At the HSE12s level, wurtzite MgTe ((0001) in-plane biaxial strain of -1.5%) shows an atomic volume of 33 A^3/atom. When unstrained MgTe (P63mc) is measured, the volume is 33.00 Å³/atom (diffraction).
According to r²SCAN, Lu4SnC2Bi [P-6m2, hexagonal] has a single-crystal elastic constant C33 of 173.8 GPa, a single-crystal elastic constant C44 of 52.88 GPa, a Poisson's ratio (Voigt–Reuss–Hill average) of 0.245, a longitudinal sound speed in the polycrystalline material of 3.977 km s⁻¹, a polycrystalline shear wave velocity of 2.310 km s⁻¹ and a Debye temperature from elastic constants of 278.0 K.
According to r2SCAN-L, LaRh2PtB [P4/mmm] (on the lattice of YRh2PtB) has a N(E) within ~0.2 eV of EF of 0.180 states/eV per atom.
At the MN12-SX level, BeOsSi [I4mm] shows a computed minimum vertical band gap of 2.421 eV.
At the PBEsol+U level, SrGeF6 [R-3m, rhombohedral] shows a Debye temperature from elastic constants of 302.1 K.
At the PBEsol level, BiNa3S4 [I-42m, tetragonal] shows a single-crystal elastic constant C33 of 21.78 GPa, a single-crystal elastic constant C44 of 7.62 GPa, a Poisson's ratio (Voigt–Reuss–Hill average) of 0.401, a longitudinal sound speed in the polycrystalline material of 3.135 km s⁻¹, a polycrystalline shear wave velocity of 1.274 km s⁻¹ and a Debye temperature from elastic constants of 139.1 K.
At the r2SCAN+rVV10 level, TiSn2S3Se3 [P3m1, trigonal] (under 1 GPa pressure) (remark: without LO-TO splitting) shows a highest-frequency Γ mode without LO–TO splitting of 350 cm-1.
According to PBEsol, In5Cu2Sr [C2/m, monoclinic] has a cell length a of 11.46 Å, a lattice parameter b of 7.769 Å, a lattice parameter c of 4.346 Å, a volumetric mass density of 7.309 g/cc, a ⟨dNN⟩ of 2.707 Å and a cell angle beta (conventional cell) of 112.1 degrees.
At the AM05 level, Al3In2As2Sb3 [R3m, rhombohedral] shows an atomic volume of 29 A^3/atom.
At the HSE06 level, Cu2VTiGe4 [P4mm, tetragonal] (remark: doubtful: it includes the strain energy of another functional's geometry) shows a formation energy of -0.2 eV/atom.
According to LDA, Ga2Mg [R-3m, rhombohedral] (remark: without LO-TO splitting) has a highest-frequency Γ mode without LO–TO splitting of 281 cm-1.
At the DD-r2SCANH level, Bi2MgCaRb2 [P-4m2, tetragonal] shows a computed bandgap of 1.5 eV.
At the HSE06 level, AlPd2HfSr [I-4m2, tetragonal] shows an atomic volume of 22 A^3/atom.
At the r²SCAN level, Ca3BSbO3 [P6_3/mmc, hexagonal] shows a low-frequency dielectric constant of 13.
According to PET-OMAD-S (machine-learned potential), Li2BeCl4 [I-42m, tetragonal] has a formation energy of -1.7 eV/atom. Experimentally, Li2BeCl4 (phase not stated) has a formation enthalpy of -1320 kJ/mol (298 K).
At the r²SCAN level, Sn2RbCsO3 [R-3m, rhombohedral] shows a computed bandgap of 1.4 eV.